Calculations on CrNiPd3 [No. 15] with r2SCAN meta-GGA yield a volume of 14 Å3/atom. Calculations on Ta4GeC2N [No. 187] with r2SCAN meta-GGA yield a volume of 13 Å3/atom. Calculations on Ni3Ti(PO4)4 [No. 6] with r2SCAN+U yield a volume of 11 Å3/atom. With r2SCAN meta-GGA, we obtain for SrSi(BO3)2 [No. 148] a volume of 10 Å3/atom. Calculations on La3Pt2Ge3 [Cmcm] with r2SCAN meta-GGA yield a volume of 24 Å3/atom. With r2SCAN meta-GGA, we obtain for LaMgAg2 [No. 194] a volume of 24 Å3/atom. Calculations on ordered BaSn0.5Ge0.5 [No. 38] with r2SCAN meta-GGA yield a volume of 37 Å3/atom. With r2SCAN+rVV10, we obtain for SrInBr2Cl [No. 11] a volume of 33 Å3/atom. With r2SCAN meta-GGA, we obtain for Cu3S2F2 [No. 14] a volume of 15 Å3/atom. With r2SCAN meta-GGA, we obtain for Ba5Pd2Sb [No. 140] a volume of 37 Å3/atom. With r2SCAN+rVV10, we obtain for ordered Hg0.75Zn0.25Te [No. 121] a volume of 33 Å3/atom. Measurements on NaNd(SO4)2 (P-1) find a volume of 13.00 Å³/atom (diffraction). With r2SCAN meta-GGA, we obtain for NaNd(SO4)2 [No. 2] a volume of 13 Å3/atom. Calculations on C13H20O2 [No. 9] with r2SCAN+rVV10 yield a volume of 8 Å3/atom. With r2SCAN+rVV10, we obtain for CsRb2As2 [No. 12] a volume of 37 Å3/atom. With r2SCAN meta-GGA, we obtain for DyNi4P2 [No. 136] a volume of 13 Å3/atom. Calculations on Ba2YCu2F11 [No. 145] with r2SCAN+U yield a volume of 14 Å3/atom. Calculations on Ca3Mg2Al9 [No. 71] with r2SCAN meta-GGA yield a volume of 21 Å3/atom. Calculations on LaCu4Au8 [No. 139] with r2SCAN meta-GGA yield a volume of 17 Å3/atom. Experiment gives Cs2SnAs2 (Ibam) a volume of 39.40 Å³/atom (diffraction). With r2SCAN+rVV10, we obtain for Cs2SnAs2 [Ibam] a volume of 39 Å3/atom. Calculations on Ni2PtTe6 [No. 12] with r2SCAN+rVV10 yield a volume of 23 Å3/atom. Calculations on Sr2Ag3Zn5 [No. 115] with r2SCAN meta-GGA yield a volume of 21 Å3/atom. With r2SCAN meta-GGA, we obtain for Ir4ZnAl3 [R-3m] a volume of 13 Å3/atom. With r2SCAN+rVV10, we obtain for Rb2NaTaSe4 [No. 70] a volume of 35 Å3/atom. With r2SCAN meta-GGA, we obtain for Ti2Mo4Sn3C3 [No. 15] a volume of 15 Å3/atom.